crystal & space group & functional & formation energy [eV/atom] & lab value \\
\hline
La2CoMnO6 & P21/c & r2SCAN+U & -2.84 & - \\
BiSeI & P63mc & HSE06+D3 & -0.45 & BiSeI (Pnma): formation enthalpy -103 kJ/mol (at 298 K, by electromotive force measurements) \\
YbAgSb & Pnma, #62 & DFT-r2SCAN & -0.77 & - \\
Yb2ScTaO6 & Fm-3m & DFT-r2SCAN & -3.31 & - \\
Na4B2O3Te2 & P321, #150 & DFT-PBE & -1.49 & - \\
Ba2Sb & I4/mmm, #139 & DFT-r2SCAN & -1.09 & - \\
VRu2Be & Fm-3m & DFT-r2SCAN & -0.41 & - \\
hexagonal lanthana & P-3m1, #164 & DFT-r2SCAN & -3.70 & formation enthalpy -1794.2 kJ/mol (hexagonal) \\
NaScBr4 & C2/c, #15 & DFT-r2SCAN & -1.85 & - \\
NaOsO3 & Pm-3m & DFT-r2SCAN & -1.39 & - \\
Rb2LiVSe4 & Fddd, #70 & DFT-PBE & -1.08 & - \\
TiO2 & C2/m & DFT-PBE & -3.03 & TiO2 (phase not stated): formation enthalpy -939.7 kJ/mol (298.15 K) \\